Computed values

As measured, unstrained CaMg2Sb2 (P-3m1) has a volume of 28.51 Å³/atom (diffraction). PET-OMAD-S+D3(BJ) (machine-learned potential) predicts that trigonal CaMg2Sb2 in P-3m1 ((0001)-plane biaxial strain: +1%) has an average volume per atom of 26.7 Å³ per atom.

As measured, Li (Im-3m) has a volume of 21.05 Å³/atom (20 K, diffraction). PBEsol predicts that Li in Im-3m (started as I-43d) has an average volume per atom of 20.1 Å³ per atom.

r2SCAN gives orthorhombic NbMo3 in Cmmm an average volume per atom of 16.2 Å³ per atom.

Experimentally, HfB2 (P6/mmm) has a volume of 9.90 Å³/atom (diffraction). r2SCAN gives AlB2-type hafnium diboride an average volume per atom of 9.9 Å³ per atom.

In experiments on BN (F-43m), the volume is 5.91 Å³/atom (diffraction). PBEsol predicts that BN in P-6m2 has an average volume per atom of 5.8 Å³ per atom.

RPBE gives hexagonal IrCu in P-6m2 an average volume per atom of 13.9 Å³ per atom.

Experiment gives Zr (Im-3m) a volume of 23.72 Å³/atom (diffraction). PET-OMAD-S (machine-learned potential) gives cubic zirconium in Fm-3m an average volume per atom of 22.2 Å³ per atom.

Experiment gives unstrained NiSi3P4 (I-42m) a volume of 17.22 Å³/atom (diffraction). PET-MAD-S 1.6+D3(BJ) (machine-learned potential) predicts that tetragonal NiSi3P4 in I-42m ((001)-plane biaxial strain: +1%) has an average volume per atom of 17.1 Å³ per atom.

LDA predicts that Ti2CN in P4/mmm has an average volume per atom of 9.4 Å³ per atom.

In experiments on PdCu (Pm-3m), the volume is 13.34 Å³/atom (diffraction). PBE gives B2 PdCu in Pm-3m an average volume per atom of 13.7 Å³ per atom.

As measured, KCl (Fm-3m) has a volume of 31.08 Å³/atom (298 K, diffraction). PBEsol predicts that rock-salt KCl in Fm-3m has an average volume per atom of 30.5 Å³ per atom.

PBE predicts that tetragonal TiAg3 in I4/mmm has an average volume per atom of 17.4 Å³ per atom.

r2SCAN gives Ru3Rh in P-6m2 an average volume per atom of 13.6 Å³ per atom.

PBEsol predicts that TaWTi2 in F-43m has an average volume per atom of 16.4 Å³ per atom.

LDA predicts that tetragonal RuIrNiAl3 in P4mm has an average volume per atom of 12.5 Å³ per atom.

Experimentally, KF (Fm-3m) at ambient pressure has a volume of 19.11 Å³/atom (diffraction). PET-OMAD-S (machine-learned potential) gives rock-salt potassium fluoride (under 6 GPa pressure) an average volume per atom of 16.4 Å³ per atom.